According to DFT (PBEsol), CdZn₂Sc₂O₆ (R3m) has a m_e* of 0.35 mₑ.
According to DFT (PBEsol), Sn2Ge3Se5 (C2/m) (+1% biaxial strain in the (001) plane) has a maximum first-shell bond length around tin of 2.973 Å and a (001) out-of-plane strain of -0.674 %.
According to r2SCAN meta-GGA, GaAl₂As₃ (I4̄m2) has a mean atomic volume of 22.8 Å³ per atom.
At the PW91 level, Pd₄Se₃S₅ (R3) (+1.6% biaxial strain in the (0001) plane) shows a theoretical band gap E_g of 0.00 eV.
According to DFT (PBE), TaNbVN₃ (P3m1) has a density of states within about 0.4 eV of the Fermi energy of 0.146 states/eV per atom.
At the DFT (PBEsol) level, hexagonal diamond Si (-1.5% biaxial strain in the (0001) plane) shows a (0001) out-of-plane strain of 0.579 %.
According to DFT (PBEsol), MgCd₃Zn₃Se₇ (R3m) (+3% biaxial strain in the (0001) plane) has a theoretical band gap E_g of 0.76 eV.
At the DFT (PBE) level, InAlBi₂ (R3̄m) shows a density of states within about 0.2 eV of the Fermi energy of 0.582 states/eV per atom and an average v_F of 8.695 10⁵ m/s.
When SiO2 (phase not stated) is measured, the electronic permittivity is 2.37. At the DFT (PBEsol) level, fluorite-type SiO₂ shows a lowest zone-center optical phonon frequency (negative if imaginary) of 286.8 cm^-1 and a ⟨ε_∞⟩ of 4.356.
At the PW91 level, TiVO₄ (Cmmm) shows a density of states within about 0.2 eV of the Fermi energy of 0.475 states/eV per atom, a near-E_F spin polarization of 96.01 % and a maximum site-projected spin moment of 0.912 μ_B.
At the PET-OMAD-S (machine-learned potential) level, AuInSn₂ (P4mm) (remark: without LO-TO splitting) shows a top zone-centre optical mode of 112 cm^-1.
Experiment gives ZnGeN2 (Pna21) a band gap of 3.2 eV. According to HSE06 hybrid DFT, ZnGeN₂ (R3m) has a theoretical minimum vertical band gap of 0.437 eV.
According to PET-OMat-S+D3(BJ) (machine-learned potential), GeSi₂O₆ (C222) (+3.6% biaxial strain in the (100) plane) has a mean atomic volume of 15.2 Å³ per atom.
According to RPBE, Zr3VN4 (Pm-3m) (+1% biaxial strain in the (001) plane) has a density of states within about 0.4 eV of the Fermi energy of 0.258 states/eV per atom and a maximum site-projected spin moment of 1.978 μ_B.
According to GFN1-xTB (tight binding), Co2NiSi6 (Immm) (+1.5% uniaxial strain along [001]) has an E_strain of 1.005 meV/atom and a uniaxial stress σ (positive in tension) of 1.562 GPa.
According to PET-OMat-S (machine-learned potential), NiPdRh₄S₈ (F4̄3m) (+1.2% biaxial strain in the (001) plane) has a mean atomic volume of 17.1 Å³ per atom.
At the LAK level, ZrHfCN (Cm) (+1% biaxial strain in the (010) plane) shows a density of states within about 0.2 eV of the Fermi energy of 0.226 states/eV per atom.
Measurements on unstrained Fe5Si3 (P63/mcm) find a volume of 11.58 Å³/atom (diffraction). At the DFT (PBE) level, xifengite (Fe₅Si₃) (-2% biaxial strain in the (0001) plane) shows a mean atomic volume of 11.1 Å³ per atom.
At the rigid-ion Morse (force field) level, SnSiO4 (P2) (+2.4% biaxial strain in the (100) plane, other dimensions held) shows an E_strain of 4.132 meV/atom and a mean in-plane stress (negative in compression) of 1.806 GPa.
At the DFT (PBEsol) level, Hf2Sn2S7Se (Cm) (-2% biaxial strain in the (001) plane) shows a maximum first-shell bond length around selenium of 2.697 Å and a (001) out-of-plane strain of 0.855 %.
At the PBE+D3(BJ) level, WMoSe4 (P-6m2) shows a m_e* of 0.49 mₑ.
According to LAK, AlInGa₆Sb₈ (F4̄3m) (remark: doubtful: it includes the strain energy of another functional's geometry) has a formation energy from the elements of -0.26 eV per atom.
At the PW91 level, K₃Au₃Sb₂ (R3̄m) (-0.75% uniaxial strain along [0001]) shows a theoretical minimum vertical band gap of 1.132 eV.
According to PBE0@PBE, NaLaHf2Se6 (Amm2) has a theoretical band gap E_g of 1.85 eV.